Calculated properties

cubic perovskite CsCaF3 (Pm-3m) / r²SCAN+rVV10 / shear modulus: 32 GPa / Young's modulus: 81 GPa [experimental value: shear modulus = 30.6 GPa (Voigt average of measured elastic constants)]
Mn3Cr2Si3O12 garnet / r²SCAN+U / shear modulus: 78 GPa / Young's modulus: 204 GPa
chalcopyrite LiGaTe2 (I-42d) / r²SCAN+rVV10 / shear modulus: 14 GPa / Young's modulus: 37 GPa
NbCoGe (P4/nmm) / r²SCAN / shear modulus: 99 GPa / Young's modulus: 256 GPa
ZrBeB (P-6m2), no spin / r²SCAN / shear modulus: 117 GPa / Young's modulus: 288 GPa
YbLuCd2 (Fm-3m) / r²SCAN / shear modulus: 27 GPa / Young's modulus: 69 GPa
NeLaOBr (P4/nmm) / r²SCAN+rVV10 / shear modulus: 13 GPa / Young's modulus: 33 GPa
Th2Ti2Sb2O3 (I4/mmm) / r²SCAN / shear modulus: 63 GPa / Young's modulus: 161 GPa